wz-AlN:In,Gd with 16.7% In and 16.7% Gd as percentages of all cation sites, stress-free, one quasi-random Al32In8Gd8N48 cell by r2SCAN+rVV10 (remark: not checked against measurements) => lattice constant a 3.294 Å, lattice constant c 5.232 Å
wurtzite AlN with Ca on 16.7% of the cation sites and Si on 16.7% of the cation sites, (0001) film at 0% biaxial strain, one quasi-random Al32Ca8Si8N48 cell by r2SCAN+rVV10 (remark: not checked against measurements) => lattice constant a 3.181 Å, lattice constant c 5.078 Å
layered hexagonal (held flat) GaN with O on 6.25% of the anion sites and compensating vacancies on 2.08% of the cation sites, stress-free, Ga47N45O3 cell by r2SCAN+rVV10 (remark: not checked against measurements) => lattice constant a 3.304 Å, lattice constant c 4.674 Å
h-BN-like Al0.67Sc0.33N with 4.17% In substitution on the cation sublattice, layers constrained to be planar, stress-free, one quasi-random Al30Sc16In2N48 cell by DFT (LDA) (remark: not checked against measurements) => lattice constant a 3.424 Å, lattice constant c 4.263 Å
rutile-based superlattice of TiO2 and GeO2 layered parallel to the (001) plane, 2 and 2 cation planes in turn, stress-free, space group P-421m, the ideal rutile cell's axes a ≤ b by DFT-PBEsol (remark: not checked against measurements) => lattice constant a 4.495 Å, lattice constant b 4.495 Å, lattice constant c 2.938 Å, volume per formula unit 29.68 Å³
Lu-substituted Al0.83Sc0.17N in the rocksalt structure (Lu cation-site fraction 12.5%), stress-free, one quasi-random Al34Sc8Lu6N48 cell by DFT (LDA) (remark: not checked against measurements) => lattice constant a 4.200 Å
h-BN-like GaN with 25% Sc substitution on the cation sublattice, layers constrained to be planar, stress-free, one quasi-random Ga36Sc12N48 cell by DFT (r2SCAN) => lattice constant a 3.417 Å, lattice constant c 4.599 Å
Sc-substituted wurtzite AlN (41.7% cation-site substitution), (0001) film at +2% biaxial strain, one quasi-random Al28Sc20N48 cell by r2SCAN+rVV10 (remark: not checked against measurements) => lattice constant a 3.374 Å, lattice constant c 4.791 Å
magnesium and molybdenum co-doped AlN, rocksalt phase, at 12.5% and 4.17% of the cation sites, respectively, stress-free, one quasi-random Al40Mg6Mo2N48 cell by DFT (LDA) (remark: not checked against measurements) => lattice constant a 4.061 Å
a (100) superlattice of anatase TiO2 and ZrO2, 2 and 1 cation planes in turn, stress-free, space group C2/m, the ideal anatase cell's axes by DFT (LDA) (remark: not checked against measurements) => lattice constant a 3.820 Å, lattice constant b 3.811 Å, lattice constant c 9.879 Å, volume per formula unit 35.95 Å³, largest deviation of a cell angle from 90° 0.9 degrees
wurtzite Al0.67Sc0.33N with Mg on 6.25% of the cation sites and compensating vacancies on 2.08% of the N sites, stress-free, one quasi-random Al29Sc16Mg3N47 cell by DFT (LDA) (remark: not checked against measurements) => lattice constant a 3.274 Å, lattice constant c 4.893 Å
substoichiometric polar Pca2_1 ZrO2 with uncompensated oxygen vacancies occupying 4.69% of the O sublattice, stress-free, Zr32O61 cell by r2SCAN+rVV10 (remark: not checked against measurements) => lattice constant a 5.268 Å, lattice constant b 5.064 Å, lattice constant c 5.052 Å
wz-AlN:Ca,Zr with 8.33% Ca and 8.33% Zr as percentages of all cation sites, (0001) film at -2% biaxial strain, one quasi-random Al40Ca4Zr4N48 cell by DFT (LDA) (remark: not checked against measurements) => lattice constant a 3.125 Å, lattice constant c 5.089 Å
Ga,Nb-codoped polar orthorhombic Hf0.5Zr0.5O2 (Pca2₁) with 12.5% Ga and 12.5% Nb on the cation sites, stress-free, one quasi-random Hf12Zr12Ga4Nb4O64 cell by r2SCAN+rVV10 (remark: not checked against measurements) => lattice constant a 5.274 Å, lattice constant b 4.979 Å, lattice constant c 5.026 Å
rutile cell of 16 TiO2 formula units with 2 Ti replaced with Al and 1 O atom removed, lowest arrangement found, (110) film at +1% biaxial strain, space group Cm, the ideal rutile cell's axes a ≤ b by r2SCAN+rVV10 (remark: not checked against measurements; the rutile cell can't hold a distortion that may lower it; for one orientation of the dopants) => lattice constant a 4.579 Å, lattice constant b 4.579 Å, lattice constant c 2.970 Å, volume per formula unit 31.13 Å³, largest deviation of a cell angle from 90° 0.2 degrees
CoMo2B2 (Immm) by DFT-PBEsol => lattice constant a 3.1454 Å, lattice constant b 4.5181 Å, lattice constant c 7.0483 Å; vs measured: a = 3.166, b = 4.568, c = 7.091 Å (powder XRD, on the paper's own axes)
h-BN-like Ga0.75Sc0.25N with 16.7% In substitution on the cation sublattice, layers constrained to be planar, stress-free, one quasi-random Ga28Sc12In8N48 cell by r2SCAN+rVV10 (remark: not checked against measurements) => lattice constant a 3.482 Å, lattice constant c 4.635 Å
wurtzite Al0.75Sc0.25N with Y on 16.7% of the cation sites, stress-free, one quasi-random Al28Sc12Y8N48 cell by DFT-PBEsol (remark: not checked against measurements) => lattice constant a 3.358 Å, lattice constant c 5.027 Å
Sb-substituted wurtzite GaN (8.33% cation-site substitution), stress-free, one quasi-random Ga44Sb4N48 cell by DFT-PBEsol (remark: not checked against measurements) => lattice constant a 3.221 Å, lattice constant c 5.251 Å
wz-AlN:Mg,Ge with 16.7% Mg and 16.7% Ge as percentages of all cation sites, stress-free, one quasi-random Al32Mg8Ge8N48 cell by DFT (LDA) (remark: not checked against measurements) => lattice constant a 3.130 Å, lattice constant c 5.018 Å
polar Pca2₁ phase of Hf0.5Zr0.5O2 with 6.25 cat.% Si, (111) film at 0% biaxial strain, one quasi-random Hf15Zr15Si2O64 cell by DFT (LDA) (remark: not checked against measurements) => lattice constant a 5.216 Å, lattice constant b 4.981 Å, lattice constant c 4.987 Å
layered hexagonal (held flat) GaN with Zn on 25% of the cation sites and Ti on 25% of the cation sites, stress-free, one quasi-random Ga24Zn12Ti12N48 cell by r2SCAN+rVV10 (remark: not checked against measurements) => lattice constant a 3.371 Å, lattice constant c 4.549 Å
Rh7La2 (R-3m) by DFT (r2SCAN) => lattice constant a (hexagonal axes) 5.303 Å, lattice constant c (hexagonal axes) 39.527 Å
wz-GaN:Ca,Si with 16.7% Ca and 16.7% Si as percentages of all cation sites, (0001) film at -2% biaxial strain, one quasi-random Ga32Ca8Si8N48 cell by DFT (LDA) (remark: not checked against measurements) => lattice constant a 3.143 Å, lattice constant c 5.236 Å